Calculated properties

At the r2SCAN meta-GGA level, trigonal Br<sub>6</sub>InNiV [P312] (remark: not the ground state) shows a net magnetization of 0.4 μB per atom.
According to HSE06 hybrid DFT, CuAl2-type diiron boride has a net magnetization of 1.8 μB per atom. As measured, it has a saturation moment per atom of 1.28 μB (Al2Cu type, bulk magnetic measurements).
At the DFT (PBEsol) level, hexagonal CeCuGe [P6<sub>3</sub>/mmc] shows a net magnetization of 0.3 μB per atom. Measurements on it find a saturation moment per atom of 0.4 μB (powder, 4.2 K, magnetization to 35 T extrapolated to zero field).
According to HSE06 hybrid DFT, rhombohedral AlFeRu<sub>2</sub> [R-3m] has a net magnetization of 0.0 μB per atom.